Task: estimate the vdW-DF3-opt1 result for VCoGe (Pnma, No. 62).
Answer: atomic volume 12.5 Å³/atom

Task: estimate the PET-OMat-S (machine-learned potential) result for TaMoIrRh (Pmmm, No. 47).
Answer: min. optical phonon freq. at Γ (imag. as negative) 101.6 cm-1

Q: What does DFT (r2SCAN) give for Ag₅PdAl₉ (R3, No. 146) (+1.2% isotropic strain within the (10-10) plane)?
A: The DOS within ~0.4 eV of E_F is 0.257 states/eV per atom, the total energy per atom referenced to zero strain is 2.748 meV per atom and the mean in-plane stress σ_∥ (positive = tensile) is 2.019 GPa.

Task: estimate the DFT (PBEsol) result for CsKCdPb (Ama2, No. 40) (remark: without LO-TO splitting).
Answer: ω_max(Γ) 161 cm-1

Task: estimate the DFT (PBEsol) result for IrCu₁₅ (P-6m2, No. 187).
Answer: atomic volume 11.6 Å³/atom

Task: estimate the evGW0@PBEsol result for ZrSn₄S₇Se₃ (P3m1, No. 156).
Answer: calculated energy gap 1.36 eV

Q: What does DFT (PBEsol) give for BaSr₄Ca (Amm2, No. 38)?
A: The E_form is 0.01 eV atom⁻¹.

Q: What does DFT (r2SCAN) give for MgLaAlO₄ (Aem2, No. 39)?
A: The calculated energy gap is 3.17 eV.

Q: What does HISS give for CO2-III (Cmce) (at 4 GPa)?
A: The effective mass of electrons is 1.16 m_e.

Q: What does MACE-MPA-0 (machine-learned potential) give for BaMg₂O₃ (Immm, No. 71)?
A: The atomic volume is 13.7 Å³/atom.

Q: What does DFT (PBEsol) give for KAgF₃ (Pm-3m, No. 221)?
A: The atomic volume is 15.9 Å³/atom.
Experiment gives KAgF3 (Cmmm) a volume of 16.10 Å³/atom (diffraction).

Q: What does hybrid DFT (HSE06) give for Gd₂Pt₅Si₂ (P4/mmm, No. 123)?
A: The atomic volume is 17.3 Å³/atom.

Q: What does PET-OMat-S (machine-learned potential) give for Hf₂Co₂Au (P4/mbm, No. 127)?
A: The C44 is 68.58 GPa, the Poisson's ratio (Voigt–Reuss–Hill average) is 0.352, the longitudinal wave speed c_L in a polycrystal is 4.034 km s⁻¹, the isotropic aggregate V_S is 1.927 km s⁻¹ and the elastic Debye temperature θ_D is 256.5 K.

Q: What does DFT (r2SCAN) give for Al₆N₂P₃As (P3m1, No. 156)?
A: The calculated energy gap is 0.00 eV.

Task: estimate the PBEsol+DMFT result for HgMnTe₂ (P3m1, No. 156) (in the HgZnTe₂ lattice).
Answer: long-time d-shell moment in the paramagnet (maximum over sites) 4.248 μ_B and highest instantaneous on-site magnetic moment of the d electrons 4.306 μ_B

Task: estimate the mBEEF result for V₅Cr₃ (P4/mmm, No. 123).
Answer: atomic volume 12.2 Å³/atom

Task: estimate the DFT (r2SCAN) result for Pt₃NiGe₄ (Pm, No. 6).
Answer: bulk modulus B_0 156 GPa

Q: What does hybrid DFT (HSE06) give for CdZnSe₂ (Pna2₁, No. 33)?
A: The calculated energy gap is 1.92 eV.
Measurements on CdZnSe2 (alloy, F-43m) find a band gap of 2.1 eV (experimental value quoted from Adachi's 2009 compilation).

Task: estimate the DFT (PBEsol) result for Ga₂Al₄P₃Sb₃ (P-4m2, No. 115) (-2.4% isotropic strain within the (001) plane).
Answer: direction-averaged hole mass m_h (harmonic mean) 0.186 m_e, total energy per atom referenced to zero strain 9.661 meV per atom and mean in-plane stress σ_∥ (positive = tensile) -2.682 GPa

Q: What does EAM (force field) give for Mg₂Cu (Fm-3m, No. 225) (remark: without LO-TO splitting)?
A: The ω_max(Γ) is 229 cm-1.

Task: estimate the hybrid DFT (HSE06) result for Hg2Cd4S3Se3 (P3m1) (+1.6% biaxial strain in the (0001) plane, other dimensions held).
Answer: calculated energy gap 0.93 eV

Task: estimate the DFT (PBEsol) result for Cu₂CdSnS₂Se₂ (Amm2, No. 38).
Answer: atomic volume 22.4 Å³/atom

Q: What does DFT (r2SCAN) give for CrAg₃Te₄ (Imm2, No. 44)?
A: The theoretical density is 6.244 g/cm^3, the average nearest-neighbor distance is 2.684 Å, the lattice constant a is 8.549 Å, the lattice constant b is 8.945 Å and the c is 12.32 Å.

Q: What does MGGAC give for CsCaSbCl₆ (P312, No. 149) (+1% biaxial strain in (0001), no Poisson relaxation)?
A: The strong-absorption edge at α = 10 × 10⁴ cm⁻¹ is 4.187 eV, the reflectance R at λ = 589 nm is 7.555 %, the index of refraction at 589 nm is 1.758, the optical constant k at λ = 589 nm is 0.000, the index of refraction at 193 nm is 2.009 and the optical constant k at λ = 193 nm is 0.583.